DFT results

Calculations on orthorhombic VCr [Cmmm] with DFT-PBEsol yield an average volume per atom of 11.9 A^3/atom. Calculations on Hf2O [Pnnm] with SevenNet-l3i5 (machine-learned potential) yield an average volume per atom of 15.4 A^3/atom. With DFT-PBEsol, we obtain for monoclinic LaY₅Sb₆ [C2/m] an average volume per atom of 29.4 A^3/atom. Calculations on tetragonal Y₂RhPd [I4/mmm] with DFT-PBEsol yield an average volume per atom of 20.0 A^3/atom. Calculations on cubic Ca₂AuGa [Fm3̄m] with MACE-MPA-0 (machine-learned potential) yield an average volume per atom of 24.7 A^3/atom. Calculations on orthorhombic SrIrGe₃ [Fmm2] with DFT-r2SCAN yield an average volume per atom of 20.3 A^3/atom. Calculations on CaAuMgZnGa [C2] with PET-MAD-S 1.6 (machine-learned potential) yield an average volume per atom of 20.7 A^3/atom. With DFT-r2SCAN, we obtain for monoclinic Pt₈Sb [C2/m] an average volume per atom of 15.8 A^3/atom. Calculations on monoclinic Hf₂PtS₂Te₃Se [Cm] with rev-vdW-DF2 yield an average volume per atom of 26.1 A^3/atom. Calculations on monoclinic Cs₂PbBr₄ [C2/m] with PET-OMAD-S (machine-learned potential) yield an average volume per atom of 38.4 A^3/atom. With DFT-PBEsol, we obtain for orthorhombic SrMg₅In₆ [Cmmm] an average volume per atom of 24.0 A^3/atom. Measurements on MgGeO3 (C2/c) find a volume of 10.88 Å³/atom (293 K, diffraction). Calculations on monoclinic MgGeO₃ [P2₁/m] with rev-vdW-DF2 yield an average volume per atom of 12.3 A^3/atom. Calculations on orthorhombic Mo₂S₂TeSe [Imm2] with DFT-PBEsol yield an average volume per atom of 20.3 A^3/atom. Calculations on orthorhombic Co₆Ga₅Al [Cmmm] with PET-OMat-S (machine-learned potential) yield an average volume per atom of 11.9 A^3/atom. Calculations on monoclinic MnFe₃Sn₂F₁₂ [C2] with DFT-PBEsol yield an average volume per atom of 14.3 A^3/atom. When Bi2Te2S (R-3m) is measured, the volume is 32.29 Å³/atom (diffraction). Calculations on monoclinic Bi₂Te₂S [C2/m] with r2SCAN+D3(BJ) yield an average volume per atom of 31.8 A^3/atom. Calculations on orthorhombic Ta₂Nb₂Ir [Fmmm] with DFT-r2SCAN yield an average volume per atom of 17.2 A^3/atom. Calculations on Sn2Te2Se [R-3m] with r2SCAN+rVV10 yield an average volume per atom of 29.8 A^3/atom. Measurements on PbSiO3 (P2/c) find a volume of 14.79 Å³/atom (diffraction). Calculations on PbSiO3 [Pm-3m] with MS2 yield an average volume per atom of 10.2 A^3/atom. Calculations on monoclinic Mg₄Al₃GaTe₄Se₆ [Cm] with BEEF-vdW yield an average volume per atom of 27.2 A^3/atom. Calculations on MgZnHf2N4 [C2] with SevenNet-0+D3(BJ) (machine-learned potential) yield an average volume per atom of 13.8 A^3/atom. With DFT-PBEsol, we obtain for Ti4Ir4SiGe3 [Pm] an average volume per atom of 14.8 A^3/atom. Calculations on tetragonal Ru₂Al₃ [I4/mmm] with DFT-PBEsol yield an average volume per atom of 13.5 A^3/atom. Calculations on rhombohedral MgCu₂Se₂ [R3̄m] with MACE-MPA-0 (machine-learned potential) yield an average volume per atom of 18.4 A^3/atom. With DFT-PBEsol, we obtain for Rh4MnNiSe12 [P-1] an average volume per atom of 18.1 A^3/atom. As measured, K3HSe2O8 (C2/c) has a volume of 15.53 Å³/atom (diffraction). With MACE-MPA-0 (machine-learned potential), we obtain for K3HSe2O8 [C2/m] an average volume per atom of 16.9 A^3/atom. With DFT-PBEsol, we obtain for Mn3Ir [Fm-3m] (remark: doubtful) an average volume per atom of 12.4 A^3/atom. Calculations on orthorhombic Ag₂CuAl₂ [Fmmm] with r2SCAN+D3(BJ) yield an average volume per atom of 15.2 A^3/atom. Calculations on trigonal TaCrGaC [P3̄m1] with DFT-r2SCAN yield an average volume per atom of 12.6 A^3/atom. Calculations on orthorhombic In₃Te [Pnma] with DFT-r2SCAN (remark: doubtful) yield an average volume per atom of 29.2 A^3/atom. With DFT-PBEsol, we obtain for rhombohedral Rh₃Co₄ [R3̄m] an average volume per atom of 12.0 A^3/atom. With PET-OMat-S (machine-learned potential), we obtain for BaSr3Rh4Co4Sn8 [I4mm] an average volume per atom of 22.0 A^3/atom.